Simulation summary

[vdW-DF-cx] CsNbS3 [Pm-3m]: theoretical E_gap = 0.00 eV
[DFT-HSE06] 4H-zinc(II) sulfide [P63mc, #186]: theoretical E_gap = 3.52 eV [expt.: band gap 3.85 eV (4H)]
[DFT-HSE06] CuGaW2O8 [P2, #3], strained +2.25% in shear between [001] and [010]: theoretical E_gap = 1.36 eV
[DFT-PBEsol] bismuth scandium oxide (BiScO3) [P4mm, #99], P = 12 GPa: theoretical E_gap = 1.27 eV
[HSE06+D3(BJ)-ATM] SnHf2O6 [C2, #5]: theoretical E_gap = 5.30 eV
[revPBE] B2Te5 [I4/m, #87]: theoretical E_gap = 0.90 eV
[DFT-PBEsol] YAl3In2N6 [P3m1, #156]: theoretical E_gap = 1.10 eV
[PBE+D3] InGaS2, sheet: theoretical E_gap = 1.88 eV
[PBE0@PBE] common salt (NaCl), in the unit cell of AgCl: theoretical E_gap = 7.40 eV [expt.: unstrained NaCl (rock salt, Fm-3m): band gap 8.75 eV (mostly low-temperature values)]
[WC] Sr2ScNbO6 [P4/mmm, #123]: theoretical E_gap = 0.74 eV
[DFT-PBE] ordered Hf0.5Zr0.25Ti0.25O2 [I-42m, #121], +2% biaxial strain parallel to (001): theoretical E_gap = 3.22 eV
[HSE03] ordered Hf0.5Ti0.5S2 [P-3m1, #164], uniaxial [0001] strain of -1.2% (remark: doubtful: the step to a band edge, which was taken from another method's bands, may not hold here): theoretical E_gap = 0.60 eV
[DFT-PBEsol] CuPt [P4/mmm, #123]: theoretical E_gap = 0.00 eV
[GW (G₀W₀@PBE)] NaBiHf2O6 [P4mm]: theoretical E_gap = 3.90 eV
[DFT-r2SCAN] SrPbSc4O8 [Amm2, #38]: theoretical E_gap = 2.84 eV
[DFT (LDA)] CdCl2-type nickel dichloride, -3% biaxial strain parallel to (0001): theoretical E_gap = 0.49 eV [expt.: unstrained NiCl2 (R-3m): band gap 4.7 eV]
[mBJ] ordered Ge0.5Si0.5O2 [Cmmm, #65], -1% biaxial strain parallel to (001): theoretical E_gap = 4.92 eV
[HSE06@PBE] HfSi2O6 [C222, #21], strained +2.4% in shear between [100] and [001]: theoretical E_gap = 6.69 eV
[PBE+rVV10L] ordered W0.5Mo0.5SeTe [P3m1, #156], -1.5% biaxial strain parallel to (0001) (remark: doubtful: the k-points may have missed a band edge, or a crossing of bands): theoretical E_gap = 0.65 eV
[DFT-PBE] ordered PtGe0.5Si0.5 [Pmc21, #26], strained +1.5% in shear between [100] and [001]: theoretical E_gap = 0.00 eV
[mBJ] Ba3Ti2SnO9 [Cmmm, #65]: theoretical E_gap = 3.11 eV
[PBE+D3(BJ)] AuTe2I [Pmma, #51], -3% biaxial strain parallel to (010): theoretical E_gap = 0.00 eV
[vdW-DF-C09] Pb3AsPO8 [R3m, #160], P = 4 GPa: theoretical E_gap = 3.16 eV
[DFT-HSE06] MnGa2Se4 [I-42m]: theoretical E_gap = 1.80 eV [expt.: MnGa2Se4 (I-4): optical gap 2.5 eV (at 298 K, from a Tauc plot of absorption, on a single crystal)]
[HSE06@PBE] indium monochloride (InCl), 2D sheet: theoretical E_gap = 3.43 eV
[HSE06@PBE] Ca3ZnO4 [P-6m2, #187]: theoretical E_gap = 3.57 eV
[DFT-r2SCAN] Cd4SeTe3 [Cm]: theoretical E_gap = 0.92 eV
[HSE06@PBE] PbZnSSe [P3m1, #156], P = 6 GPa: theoretical E_gap = 1.03 eV
[HSE06@PBE] BAl2N3 [P3m1, #156]: theoretical E_gap = 4.33 eV
[HSEsol] cubic KCdF3 [Pm-3m]: theoretical E_gap = 4.97 eV
[mBJ] W2Se3Te [P3m1], at 2 GPa: theoretical E_gap = 0.89 eV
[HSE06@PBE] Y2Se3, sheet, on the lattice of Bi2Se3: theoretical E_gap = 3.03 eV